Calculated properties

WMoN2 (P3m1) by revPBE -> density of states within about 0.4 eV of the Fermi energy 0.397 states/eV per atom
t-HfO2(100) surface, slab thickness = 5.3 Å by PBEsol -> geometric slab thickness excluding atomic radii 3.663 Å
NaMgAs(101) surface (P4/nmm), slab thickness = 11.2 Å by PBEsol -> IP 4.8 eV
vacancy-ordered double perovskite Cs2SnI6(111) surface, slab thickness = 13.3 Å by r²SCAN+D3(BJ)-ATM -> IP 5.9 eV; vs measured: Cs2SnI6 (Fm-3m): ionisation energy 5.94 eV (powder, 300 K, UPS)
WSSe (P-3m1), sheet, 1 layer by rev-vdW-DF2 (remark: doubtful) -> electron affinity 4.2 eV
CuPt-ordered InGaSb2 (R3m), (11-20) surface, 11.4 Å film by LDA (remark: doubtful: it includes the strain energy of another functional's geometry) -> surface energy 0.6 J m-2
RhSn (P213), (001) surface, 5.1 Å film by rSCAN -> density of states within about 0.2 eV of the Fermi energy 0.505 states/eV per atom
LiSb (P4/mmm), neutral Sb-on-Li antisite defect, supercell of 32 atoms, under lithium-rich conditions by PET-MAD-S 1.6 (machine-learned potential) -> formation energy E_f 3.1 eV